According to PBEsol, monoclinic Ge3Sn2Se2Te3 in C2/m has an atomic volume of 26.0 Å^3/atom.
At the r2SCAN level, Ni3InSnS2 in R-3m (+1.5% biaxial strain in the (0001) plane) shows an atomic volume of 16.3 Å^3/atom.
In the lab, unstrained La3Te4 (I-43d) shows a volume of 31.88 Å³/atom (diffraction). According to MACE-MPA-0 (machine-learned potential), Th3P4-type La3Te4 (+1% uniaxial strain parallel to [110]) has an atomic volume of 32.7 Å^3/atom.
According to r2SCAN, orthorhombic Ti3VRu2Si4 in Amm2 has an atomic volume of 14.3 Å^3/atom.
At the HISS level, Pb3BeSSe3 in Cm shows an atomic volume of 27.6 Å^3/atom.
According to LDA, Cs2MnF4 in I4/mmm (remark: not the ground state) has an atomic volume of 18.0 Å^3/atom.
According to EAM (force field), tetragonal TaW6Al in P4/mmm has an atomic volume of 16.5 Å^3/atom.
In experiments on HfVF6 (Fm-3m), the volume is 16.25 Å³/atom (diffraction). According to PET-OMat-S (machine-learned potential), cubic HfVF6 in Fm-3m has an atomic volume of 17.5 Å^3/atom.
As measured, unstrained VPO5 (Pnma) has a volume of 11.87 Å³/atom (diffraction). At the PET-MAD-S 1.6 (machine-learned potential) level, tetragonal VPO5 in P4_2/mbc (+2% uniaxial strain parallel to [001]) shows an atomic volume of 13.0 Å^3/atom.
According to PBEsol, tetragonal Ti2VCN2 in I4mm (at a pressure of 8 GPa) has an atomic volume of 9.0 Å^3/atom.
At the PBEsol level, orthorhombic EuNi in Cmcm shows an atomic volume of 20.9 Å^3/atom.
Experiment gives unstrained Tl2SnCl6 (Fm-3m) a volume of 27.53 Å³/atom (diffraction). According to PBEsol, Tl2SnCl6 in Fm-3m (-1.5% biaxial strain in the (001) plane) has an atomic volume of 26.3 Å^3/atom.